DFT results

rhombohedral AlPdSr2 (R3m), (11-20)-oriented surface, 4.4 Å film
functional: HSE03
remark: doubtful: it includes the strain energy of another functional's geometry
specific surface energy: 0.57 J m⁻²

rhombohedral CsLaTe2 (R3m)
functional: SevenNet-0 (machine-learned potential)
average volume per atom: 44.6 Å3/atom

rhombohedral Al4MnPt2 (R-3m), (0001)-oriented surface, 13.5 Å film
functional: BEEF-vdW
net spin moment: 0.31 μ_B/atom

tetragonal Ca4GeS5 (I4), (100)-oriented surface, 13.3 Å film
functional: HSE06 hybrid DFT
electron affinity χ: 1.72 eV

hexagonal Cu5Mg (P6/mmm), Mn at the Mg position, 1 in 6
functional: r2SCAN meta-GGA
near-Fermi-level density of states (DOS, window half-width ≈ 0.4 eV): 0.327 states/eV per atom
near-E_F spin polarization: -3.61 %
total magnetic moment per cell: 4.552 μ_B
largest on-site spin moment: 4.465 μ_B

alpha-molybdenum diboride, neutral Mo monovacancy, 24-atom cell
functional: DFT (PBEsol)
remark: doubtful: the average over energy may be far from the value at the Fermi level itself, and can even change the other way
near-Fermi-level density of states (DOS, window half-width ≈ 0.4 eV): 0.443 states/eV per atom

Ti5Pt5Ge2Si3 (Imm2), Hf substituting for Ti (site 1 of 3), 1 in 10
functional: r2SCAN meta-GGA
calculated widest band gap in the vicinity of the Fermi level: 1.129 eV
calculated gap between the highest occupied and lowest unoccupied levels: 1.129 eV

orthorhombic AlCaNi (Pbcm), (010)-oriented surface, 15.0 Å film
functional: r2SCAN meta-GGA
near-Fermi-level density of states (DOS, window half-width ≈ 0.2 eV): 0.524 states/eV per atom

tetragonal BaGa2Ni2 (I4/mmm), (100)-oriented surface, 4.2 Å film
functional: HSE06 hybrid DFT
calculated band gap: 0.00 eV

monoclinic Co8MoNb2Ta (Cm), neutral Co monovacancy (site 3 of 4), 36-atom cell
functional: HSE06 hybrid DFT
near-Fermi-level density of states (DOS, window half-width ≈ 0.4 eV): 0.483 states/eV per atom
near-E_F spin polarization: 13.18 %

tetragonal ordered ZnS0.8Te0.2 (I-4), (100)-oriented surface, 17.4 Å film
functional: HISS
ionization energy: 6.63 eV

tetragonal AuCo2Hf5 (I4/mcm), neutral antisite Hf on the Co sublattice, 32-atom cell, from the pure elements
functional: DFT (PBEsol)
E_form: 2.08 eV

In2Ga6AsP3Sb4 (Fmm2)
functional: r2SCAN meta-GGA
calculated band gap: 0.31 eV

monoclinic ordered MoVS2.5Te1.5 (Cm), Se at the Te position (site 3 of 3), 1 in 6
functional: r2SCAN+D3(BJ)-ATM
substitution energy: -0.87 eV

rhombohedral calcium iridate (R-3), (0001)-oriented surface, 9.7 Å film
functional: HSE06 hybrid DFT
calculated band gap: 0.17 eV
lab value: bulk CaIrO3 (post-perovskite, Cmcm): band gap = 0.34 eV (resistivity)

orthorhombic AlCTi3 (Cmcm), N at the C position, 1 in 6
functional: r2SCAN meta-GGA
lattice constant a: 3.102 Å
length of lattice vector b: 10.81 Å
unit-cell edge length c: 8.507 Å
doped-site bond distance d_avg, averaged over the 6 nearest neighbours: 2.097 Å
volume change per atom: -0.656 %

tetragonal In4PdZn (P4/mmm)
functional: DFT (PBEsol)
average volume per atom: 22.0 Å3/atom

monoclinic Ge2O6Zr (C2/c), Sc at the Zr position, 1 in 4
functional: r2SCAN meta-GGA
remark: doubtful: the cell may not be fully relaxed
substitution energy: 2.95 eV

Hf10PtSb5 (C2), neutral Hf vacancy (15-fold site), 32-atom cell
functional: DFT (PBEsol)
near-Fermi-level density of states (DOS, window half-width ≈ 0.4 eV): 0.716 states/eV per atom

monoclinic Ga2InTe3 (C2/m), sheet, 2 layers
functional: OFR2
ionization energy: 5.07 eV

orthorhombic trimanganese silicide (Pmmn), (100)-oriented surface, 4.1 Å film
functional: DFT (PBEsol)
remark: doubtful
net spin moment: 0.22 μ_B/atom

triclinic Cu2Mo2O7 (P-1)
functional: r2SCAN meta-GGA
ΔE_f: -1.64 eV atom⁻¹

tetragonal ordered Mg0.625Cd0.375S (P-4), Cu at the Cd position (site 1 of 2), 1 in 6
functional: HSE06 hybrid DFT
remark: doubtful: it includes the strain energy of another functional's geometry
substitution energy: 2.14 eV

SrAu2Ga2Sn (P-3m1), (11-20) surface, 4.5 Å film
functional: HSE06 hybrid DFT
remark: doubtful: it includes the strain energy of another functional's geometry
specific surface energy: 0.59 J m⁻²